Simulation summary

We ran sX-LDA on RbLaSe2 (R-3m) and found that its average electron effective mass is 0.52 mₑ.

When Li$_2$TeCl$_6$ (P$\bar{3}$1m, No. 162) (+4.5% axial strain in the [1$\bar{1}$00] direction) is calculated with HSE06+D3, the calculated smallest direct gap is 3.492 eV, the E$_{strained}$ − E$_{unstrained}$ is 4.731 meV per atom and the uniaxial stress (+ tensile, − compressive) is 1.404 GPa.

When MoCr$_4$N$_3$ (P6$_3$/mmc, No. 194) is calculated with LAK (remark: doubtful: it includes the strain energy of another functional's geometry), the ΔH$_f$ is -0.4 eV per atom.

When chalcopyrite CdSnP2 (I-42d) (+2% biaxial strain in the (100) plane) is calculated with GGA-PBEsol (remark: doubtful: the gap is so narrow that the bands may be inverted), the hole effective mass m$_h$* harmonically averaged over directions is 0.065 mₑ.

We ran r²SCAN on Cr3C2 (Cmcm) (+2.4% uniaxial strain along [010]) and found that its near-Fermi-level density of states (DOS, window half-width ≈ 0.2 eV) is 0.662 states/eV per atom, its E$_{strained}$ − E$_{unstrained}$ is 6.331 meV per atom and its uniaxial stress (+ tensile, − compressive) is 9.675 GPa.

When RhV$_7$ (I4/mmm, No. 139) (-2% (001) biaxial strain) is calculated with GGA-PBEsol, the average volume per atom is 13 Å^3/atom.

We ran LDA on Mg$_2$Hg$_2$SSe$_3$ (P3m1, No. 156) and found that its calculated smallest direct gap is 0.370 eV.

When NiCo$_3$Rh$_8$Mo$_4$ (Cm, No. 8) (+1% (010) biaxial strain) is calculated with GGA-PBEsol, the lattice parameter a is 10.75 Å, the b is 8.396 Å, the c-axis lattice parameter is 5.413 Å, the density is 11.33 g cm⁻³, the mean nearest-neighbor separation is 2.594 Å and the distance from molybdenum to the closest atom in its first coordination shell is 2.576 Å.

We ran LAK on aluminum nitride (F$\bar{4}$3m, No. 216) (external pressure of 6 GPa) (remark: doubtful) and found that its hole effective mass m$_h$* harmonically averaged over directions is 0.725 mₑ.

When Ag$_3$Sr (Pmmn, No. 59) is calculated with MACE-MPA-0 (machine-learned potential), the ΔH$_f$ is -0.2 eV per atom.

When HgRh$_3$La$_2$ (R$\bar{3}$m, No. 166) is calculated with LDA (VWN)+SOC, the near-Fermi-level density of states (DOS, window half-width ≈ 0.2 eV) is 0.709 states/eV per atom.

When Bi$_7$SbTe$_{12}$ (Pm, No. 6) is calculated with HSE06+D3(BJ), the calculated band-gap energy is 0.9 eV.

When GaAu$_2$Mg (Fm$\bar{3}$m, No. 225) is calculated with HSE06 (remark: without LO-TO splitting), the highest optical phonon frequency at Γ is 230 cm⁻¹.

When Ag$_3$Co$_4$ (I4/mmm, No. 139) is calculated with SevenNet-l3i5 (machine-learned potential), the lowest zone-centre optic mode frequency (negative when imaginary) is 51.04 cm⁻¹.

When Zn$_2$Pt$_2$La (I4/mmm, No. 139) is calculated with MACE-MPA-0 (machine-learned potential) (remark: without LO-TO splitting), the highest optical phonon frequency at Γ is 163 cm⁻¹.

We ran TASK on delafossite CuGaO2 (R-3m) (+0.75% uniaxial strain along [11-20]) and found that its calculated smallest direct gap is 2.540 eV. Experiment gives unstrained CuGaO2 (Pna21) a band gap of 1.47 eV (powder, diffuse reflectance absorption edge).

We ran GGA-PBEsol on VTi$_2$HfO$_8$ (C222, No. 21) (-0.8% (100) biaxial strain) and found that its near-Fermi-level density of states (DOS, window half-width ≈ 0.4 eV) is 0.328 states/eV per atom, its spin polarization around the Fermi energy is 86.46 %, its maximum atom-resolved spin moment is 0.879 μ_B, its E$_{strained}$ − E$_{unstrained}$ is 1.069 meV per atom and its mean biaxial stress (tension positive) is -1.625 GPa.

We ran GGA-PBEsol on Ni$_2$FeB (Pnma, No. 62) (+0.5% (001) biaxial strain) and found that its longest center-to-vertex distance in the Ni coordination polyhedron is 2.016 Å and its perpendicular strain ε$_⊥$ along the (001) normal is -0.474 %.

When PtCo$_3$Fe (P2$_1$/m, No. 11) (external pressure of 4 GPa) is calculated with HSE06, the calculated band-gap energy is 0.0 eV.

We ran GGA-PBEsol on V$_3$Ta$_5$ (P4/mmm, No. 123) and found that its average volume per atom is 16 Å^3/atom.

When PtCuO4 (I41md) is calculated with HSE06, the magnetic moment per atom is 0.5 μB per atom.

When ZnCdMg$_2$Te$_4$ (Cm, No. 8) (-1.5% axial strain in the [001] direction) is calculated with TPSSh, the calculated band-gap energy is 2.2 eV.

We ran HSE06 on K$_2$TeBrCl$_5$ (I4mm, No. 107) and found that its average volume per atom is 31 Å^3/atom.

We ran v2-sregTM on 3R-molybdenum disulphide and found that its hole effective mass m$_h$* harmonically averaged over directions is 0.796 mₑ. Experimentally, MoS2 (2H, P63/mmc) has a hole mass of 0.8 m_e (in the basal plane, 20 K, ARPES).